First-principles data

Al4Pb in I4/m
functional: TPSS
formation enthalpy: 0.2 eV/atom

Zr2Mo2CN3 in Cmmm
functional: MS-B86bl
formation enthalpy: -0.7 eV/atom

In5P2As3 in C2
functional: SevenNet-0 (machine-learned potential)
formation enthalpy: -0.2 eV/atom

Nb8CuAg3 in I4mm
functional: r2SCAN meta-GGA
formation enthalpy: 0.1 eV/atom

Cu2ZnI4 in I-42m
functional: vdW-DF-cx
formation enthalpy: -0.5 eV/atom

CoZn3Te4 in P-42m
functional: GGA-PBEsol
formation enthalpy: -0.2 eV/atom

LaAuGa2 in R-3m
functional: PET-OMAD-S (machine-learned potential)
formation enthalpy: -0.7 eV/atom

TaGeSi in I4mm
functional: MACE-MPA-0 (machine-learned potential)
formation enthalpy: -0.3 eV/atom

LaGa2 in P6/mmm
functional: OFR2
formation enthalpy: -0.8 eV/atom
expt.: formation enthalpy -207 kJ/mol (298.15 K, liquid gallium solution calorimetry)

Cu3Sb (tricopper antimonide) in P63/mmc
functional: r²SCAN+SOC
formation enthalpy: 0.1 eV/atom
expt.: Cu3Sb (phase not stated): formation enthalpy -2.5 kcal/mol, or -0.0271 eV/atom (298 K)

Na3LiH4Se4 in P1
functional: PET-MAD-S 1.6+D3(BJ) (machine-learned potential)
remark: doubtful
formation enthalpy: -0.7 eV/atom

Li2In2Se3Te in C2
functional: r2SCAN meta-GGA
formation enthalpy: -1.0 eV/atom